Simulation summary

- Hf2Ti2CN3 (space group Cm): DFT-r2SCAN formation energy per atom -1.78 eV atom⁻¹
- Mn2FeNi3 (space group Pmmm): DFT-r2SCAN (remark: doubtful: it includes the strain energy of another functional's geometry) formation energy per atom 0.01 eV atom⁻¹
- Al2NP (space group P-6m2): DFT-r2SCAN (remark: doubtful: it includes the strain energy of another functional's geometry) formation energy per atom -0.06 eV atom⁻¹
- NaCuCl2 (space group P4/mmm): DFT (LDA) formation energy per atom -1.23 eV atom⁻¹
- Pd6ZnBBi (space group P-6): DFT-PBEsol formation energy per atom -0.27 eV atom⁻¹
- WMo3N4 (space group P-3m1): DFT (LDA) formation energy per atom -0.78 eV atom⁻¹
- Sn2Ge3Si3 (space group Cm): PW91 formation energy per atom 0.08 eV atom⁻¹
- MgZn3O4 (space group Pm-3m): SevenNet-0 (machine-learned potential) formation energy per atom -1.69 eV atom⁻¹
- Cs3Mn2FeF9 (space group P63/mmc): PBE+U formation energy per atom -2.93 eV atom⁻¹
- Sr2ZrTiO6 (space group Pmm2): DFT-PBE formation energy per atom -3.21 eV atom⁻¹
- Fe2CoPtNi4 (space group Pmmm): DFT-PBEsol formation energy per atom -0.11 eV atom⁻¹
- Ag2FBr (space group Pmmn): DFT-PBE formation energy per atom -0.67 eV atom⁻¹
- WIrO4 (space group Cmmm): DFT (LDA) formation energy per atom -1.73 eV atom⁻¹
- TiSSe (space group P-6m2): optB88-vdW formation energy per atom -1.25 eV atom⁻¹
- CaPCl (space group I4mm): PET-OMat-S (machine-learned potential) formation energy per atom -0.94 eV atom⁻¹
- Ta2GaC MAX phase: DFT-PBE formation energy per atom -0.55 eV atom⁻¹
- β-silicon nitride, started as P63: PET-OMat-S (machine-learned potential) formation energy per atom -1.16 eV atom⁻¹; vs measured: formation enthalpy = -828 kJ/mol, or -1.226 eV/atom (powder, 298.15 K, fluorine combustion calorimetry)
- Li2NbSe2 (space group Fmm2): rev-vdW-DF2 formation energy per atom -0.63 eV atom⁻¹
- NbTi3O8 (space group P2/m): DFT-PBEsol formation energy per atom -3.01 eV atom⁻¹
- fluorite-type AuGa2: WC formation energy per atom -0.24 eV atom⁻¹
- HfZrCN (space group R3m): DFT-r2SCAN (remark: doubtful: it includes the strain energy of another functional's geometry) formation energy per atom -1.62 eV atom⁻¹
- ReWSe4 (space group P-6m2): DFT-r2SCAN (remark: doubtful: it includes the strain energy of another functional's geometry) formation energy per atom -0.34 eV atom⁻¹
- HfWCN (space group P3m1): rSCAN (remark: doubtful: it includes the strain energy of another functional's geometry) formation energy per atom -0.74 eV atom⁻¹
- HfZr2SnO8 (space group Pmm2): MACE-MPA-0 (machine-learned potential) formation energy per atom -3.07 eV atom⁻¹
- Sc2V3InO9 (space group P63cm): PBE+U formation energy per atom -2.81 eV atom⁻¹
- Ca2PbSnF8 (space group P4mm): SevenNet-0+D3(BJ) (machine-learned potential) formation energy per atom -2.99 eV atom⁻¹
- WPtSe4 (space group P-3m1): rev-vdW-DF2 formation energy per atom -0.26 eV atom⁻¹
- K2TaVS6 (space group P4/mmm): SevenNet-0 (machine-learned potential) formation energy per atom -0.80 eV atom⁻¹
- niobium phosphide (space group P63/mmc), started as wurtzite: AM05 formation energy per atom -0.57 eV atom⁻¹
- FeCo2Ni3 (space group P4mm): DFT (LDA) (remark: doubtful: it includes the strain energy of another functional's geometry) formation energy per atom 0.02 eV atom⁻¹
- CdHgTe2 (space group R3m): SevenNet-l3i5 (machine-learned potential) formation energy per atom -0.32 eV atom⁻¹
- PbSnCl4 (space group R-3m): DFT-PBEsol (remark: doubtful: it includes the strain energy of another functional's geometry) formation energy per atom -1.08 eV atom⁻¹